Task: estimate the DFT (r2SCAN) result for Sc8SiC5 [No. 82].
Answer: highest zone-centre vibration of the computed cell 600.5 cm⁻¹ and energy of mixing from Sc4C3 and Sc4Si3 in the I-43d structure 116.9 meV/atom

Task: estimate the DFT (r2SCAN) result for AuIn2 [No. 15].
Answer: calculated band gap 0.0 eV
Experimentally, AuIn2 (Fm-3m) has a band gap of 0 eV (a metal, no gap).

Q: What does PET-OMat-S (machine-learned potential) give for Be5Se2Te3 [No. 119]?
A: The energy of formation is -0.5 eV per atom.

Task: estimate the DFT (PBEsol) result for Pt2CuAu [No. 139].
Answer: resistivity times mean free path, ρλ (mean over directions) 8.191 10⁻¹⁶ Ω m², resistivity times mean free path, ρλ (in the basal plane) 7.860 10⁻¹⁶ Ω m², resistivity times mean free path, ρλ (along c) 8.945 10⁻¹⁶ Ω m² and Poisson's ratio (Hill average) 0.405

Q: What does hybrid DFT (HSE06) give for CsCl-type RhAl (ε_[110] = +1%, uniaxial)?
A: The calculated band gap is 0.0 eV.

Q: What does DFT (r2SCAN) give for Ti3FeAl4 [No. 123]?
A: The bulk modulus is 132 GPa.

Q: What does hybrid DFT (HSE06) give for perovskite KMgF3 [Pm-3m] (+1.12% shear strain between [001] and [110])?
A: The calculated smallest direct gap is 9.742 eV, the energy relative to the unstrained cell is 0.241 meV/atom and the shear stress is 0.550 GPa.

Task: estimate the hybrid DFT (HSE06) result for Ta2S5 [No. 65].
Answer: calculated band gap 0.0 eV

Q: What does TM give for Mn3MoRu2 [No. 123] (remark: doubtful)?
A: The energy of formation is 0.1 eV per atom.

Q: What does PET-OMat-S (machine-learned potential) give for Ti3NbIn2 [No. 123] (at 10 gigapascals) (remark: without LO-TO splitting)?
A: The top optical phonon is 275 cm⁻¹.

Task: estimate the r²SCAN+D3(BJ) result for TiPt2S2Se4 [P3m1] (remark: without LO-TO splitting).
Answer: top optical phonon 331 cm⁻¹

Task: estimate the DFT (PBEsol) result for Al3PAsSb [No. 156] (biaxially strained by +1.6% in the (11-20) plane).
Answer: lowest optical phonon at the zone centre (negative if imaginary) 53.15 cm⁻¹, mean lattice thermal conductivity at 300 K 26.34 W/(m K), lattice thermal conductivity across the c axis at 300 K 30.39 W/(m K), lattice thermal conductivity along the c axis at 300 K 18.26 W/(m K) and mean lattice thermal conductivity at 300 K with a single isotope of each element 26.70 W/(m K)

Task: estimate the WC result for CoNi2Ga [P4/mmm].
Answer: density of states within about 0.2 eV of the Fermi level 1.168 states/eV per atom, mean Fermi velocity 1.903 10⁵ m/s, spin polarisation near the Fermi level -76.08 % and largest spin moment on one atom 1.335 μB

Task: estimate the HSEsol result for CuGePTe [No. 160].
Answer: density of states within about 0.2 eV of the Fermi level 0.204 states/eV per atom and mean Fermi velocity 4.735 10⁵ m/s

Task: estimate the DFT (LDA) result for MgAu3B [Pm-3m].
Answer: lowest optical phonon at the zone centre (negative if imaginary) -58.82 cm⁻¹

Q: What does rVV10 give for V2O5 [No. 2] (remark: doubtful)?
A: The lattice constant a is 4.282 Å and the lattice constant c is 6.724 Å.

Task: estimate the HSE06+D3(BJ) result for Sc2SnSi3O11 [No. 1].
Answer: calculated band gap 5.3 eV

Task: estimate the MACE-MPA-0 (machine-learned potential) result for Si4GeSn3 [Pmm2] (+1.6% biaxial strain in the (010) plane).
Answer: volume 26 Å³ per atom

Task: estimate the r²SCANh result for NaBeSb [No. 129].
Answer: calculated band gap 1.1 eV

Q: What does MACE-MPA-0 (machine-learned potential) give for InB4NAs4 [No. 160] (biaxially strained by +2.4% in the (10-10) plane)?
A: The energy relative to the unstrained cell is 11.23 meV/atom and the mean in-plane stress, positive in tension is 5.033 GPa.

Q: What does vdW-DF2 give for TaWMoC3 [No. 146]?
A: The energy of formation is -0.2 eV per atom.

Q: What does SCAN give for Ga3As2Sb [P3m1]?
A: The volume is 25 Å³ per atom.

Task: estimate the SCAN result for K2AlH5 [No. 123] (remark: doubtful: it includes the strain energy of another functional's geometry).
Answer: energy of formation -0.3 eV per atom

Task: estimate the AM05 result for Ga5PAs3Sb [No. 160] (ε_[11-20] = +1.5%, uniaxial).
Answer: volume 24 Å³ per atom